According to evGW0@r2SCAN, C2H2Cl4 in P2_1/c, no. 14 (at a pressure of 1.5 GPa) has a computed minimum vertical band gap of 8.626 eV. At the r²SCAN level, SrCu2O2 in I41/amd (-1.5% biaxial strain in the (100) plane) shows a computed minimum vertical band gap of 2.095 eV. In the lab, unstrained SrCu2O2 (I41/amd) shows a band gap of 3.3 eV. At the HSE06+D3(BJ) level, C28H22O2S4 in P2_1/c, no. 14 (at a pressure of 2 GPa) shows a computed minimum vertical band gap of 1.902 eV and a hole effective mass (harmonic mean over directions) of 1.227 m_0. According to DD-RSH-CAM, AsFI2 in Cm, no. 8 has a computed minimum vertical band gap of 3.085 eV. At the optB88-vdW level, dry ice (CO2) shows a computed minimum vertical band gap of 7.171 eV. At the r2SCAN-L level, Cd3MgS4 in I-42m, no. 121 shows a computed minimum vertical band gap of 1.897 eV. According to HSE, CuCsF6 in R-3, no. 148 has a computed minimum vertical band gap of 2.965 eV. At the HSE06+D3(BJ) level, C10H18Br2N4S2Sn in P-1, no. 2 shows a computed minimum vertical band gap of 4.579 eV.